Calculated properties

Nb2AlC MAX phase in P63/mmc, hexagonal by revTPSS → bulk modulus 186 GPa; vs measured: bulk modulus 208 GPa (powder, synchrotron X-ray diffraction in diamond-anvil cell)
mullite-type PbAlO(BO3) by vdW-DF-cx, Reuss's bound, as under hydrostatic pressure → bulk modulus 76 GPa
monoclinic CaTiSiO5 (calcium titanium silicate) in C2/c, monoclinic by B3LYP, Reuss's bound, as under hydrostatic pressure → bulk modulus 124 GPa; vs measured: bulk modulus 131.4 GPa (titanite A2/a, isothermal, high-pressure A2/a phase, fit to data above 3.6 GPa, K' fixed at 4, high-pressure X-ray diffraction)
orthorhombic ZnSb in Pbca by rev-vdW-DF2 → bulk modulus 49 GPa; vs measured: bulk modulus 54.8 GPa (roughly, at 300 K, from ultrasonic elastic constants)
diopside (calcium magnesium metasilicate) by revPBE, Reuss's bound, as under hydrostatic pressure → bulk modulus 82 GPa; vs measured: bulk modulus 114.4 GPa (diopside, 298 K, isothermal)
α-ZrCr2 by RPBE → bulk modulus 171 GPa; vs measured: bulk modulus 162 GPa (C15)
perovskite NaOsO3 by r2SCAN+rVV10 → bulk modulus 171 GPa; vs measured: bulk modulus 152 GPa (orthorhombic perovskite, synchrotron XRD compression to 41 GPa)
hcp Dy in P63/mmc by r2SCAN → bulk modulus 42 GPa; vs measured: bulk modulus 40.3 GPa (isothermal, piston-cylinder compression)
alpha-molybdenum disilicide by revPBE → bulk modulus 201 GPa; vs measured: bulk modulus 210 GPa
monoclinic zirconia in P21/c, monoclinic by SCAN, Reuss's bound, as under hydrostatic pressure → bulk modulus 174 GPa; vs measured: bulk modulus 187 GPa (single crystal, average of single-crystal elastic constants from Brillouin scattering)
monoclinic CsH2PO4 (cesium dihydrogen phosphate) in P21/m, monoclinic by MS2 → bulk modulus 22 GPa
colquiriite-type LiSAF by HSE06+D3 → bulk modulus 67 GPa